[HSE06@PBE] GaTaO4 [I41/amd], (110) surface, 4.5 Å film: ionization potential (IP) = 9.2 eV
[GGA-PBEsol] ordered Pd2Ge0.5Si0.5 [C2/m], (100) slab, 6.6 Å film: work function Φ = 4.4 eV
[GGA-PBE] PtNiGe2 [Pmc21]: atomic volume = 15 Å³ per atom
[GGA-PBE] Ta3WMo2 [Amm2] (remark: doubtful: it includes the strain energy of another functional's geometry): ΔEf = -0.1 eV atom⁻¹
[HSE06@PBE] lithium niobate (LiNbO3), slab cut parallel to the (0001) plane, about 9 Å thick, with Na for the outermost Li: electron affinity = 0.5 eV
[GGA-PBE] LaIn3 [Pm-3m]: length of lattice vector a = 4.797 angstrom, volumetric mass density = 7.269 g/cm3, mean distance to the closest neighbouring atom = 3.392 angstrom, minimum interatomic distance = 3.392 angstrom [experiment: a = 4.732 Å]
[r2SCAN meta-GGA] hcp Ir [P63/mmc], (10-10) surface, 7.1 Å film: work function Φ = 5.4 eV [experiment: Ir (phase not stated): work function = 5.4 eV (value at 0 K, vacuum thermionic emission)]
[AM05] TiVSi4 [Amm2], (010) surface, 5.2 Å film: work function Φ = 4.3 eV